Computed values

Compound & Symmetry & System & Theory & Remark & Result & measured \\
\hline
titanium trisulfide (TiS$_3$) & P2$_1$/m, No. 11 & - & BLYP & it relaxed far from the starting structure & volume 32.2 Å^3/atom & volume 18.12 Å³/atom (293 K, diffraction) \\
cubic perovskite barium titanium oxide & - & - & HSEsol & - & calculated bandgap 3.27 eV & band gap 3.41 eV (thermal gap from high-temperature equilibrium conductivity (above 600 C), conductivity minimum vs PO2) \\
wolframite-type iron(II) tungstate & - & - & r2SCANh & - & calculated smallest valence-to-conduction band separation at the same k-point 1.66 eV & - \\
orthorhombic antimony(III) selenide & Pnma, No. 62 & - & SCAN & without LO-TO splitting & highest phonon wavenumber at q = 0 (without LO–TO splitting) 224 cm⁻¹ & highest zone-centre phonon 213 cm⁻¹ (at 300 K, by Raman spectroscopy, on a single crystal) \\
Li2EuGeS4 & I-42m & - & RPBE & - & calculated bandgap 0.22 eV & band gap 2.54 eV (tetragonal) \\
B20 manganese monosilicide & P2$_1$3, No. 198 & - & revPBE & - & magnetic moment 0.49 μ_B/atom & saturation moment per atom 0.2 μB (cubic B20, single crystal, SQUID magnetometry) \\
GaCl3 & C2/m & - & MACE-MPA-0 (a learned potential that was trained on PBE), at its own relaxed structure and not DFT's & - & formation enthalpy -1.11 eV/atom & formation enthalpy -525 kJ/mol, or -1.36 eV/atom (298 K, thermochemical tables) \\
Heusler InMnCu$_2$ & - & - & AM05 & - & formation enthalpy 0.09 eV/atom & - \\
calcite-type vanadium borate & - & lattice parameters and atomic positions from r2SCAN+U & TASK & - & calculated bandgap 0.00 eV & - \\
VAlTe$_2$O$_8$ & P2$_1$/c, No. 14 & - & GGA-PBEsol & - & lattice parameter a 7.834 Å; c 17.513 Å; lattice parameter β 113.01 ° & a = 7.935 Å (298 K, X-ray diffraction, on the paper's own axes) \\
Pb$_3$BiP$_3$O$_{12}$ & Cc, No. 9 & - & LAK & - & volume 15.3 Å^3/atom & - \\
B2 AuTm & - & - & AM05 & - & lattice parameter a 3.497 Å & a = 3.52 Å (diffraction) \\